In<sub>4</sub>Ga<sub>4</sub>Sb<sub>3</sub>As<sub>5</sub> (P3m1, #156); DFT (PBE); V/N: 29.1 Å³/atom
LiF, +1% biaxial strain parallel to (001); RPBE+D3; V/N: 8.5 Å³/atom; vs experiment: unstrained LiF (Fm-3m): volume = 8.17 Å³/atom (diffraction)
FeS (P6<sub>3</sub>/mmc, #194); PBE+D2; V/N: 11.9 Å³/atom; vs experiment: volume = 14.47 Å³/atom (diffraction)
MgZn2O3 (P3m1), P3m1 order with 33% unlike pairs; MACE-MPA-0+D3(BJ) (machine-learned potential); V/N: 12.0 Å³/atom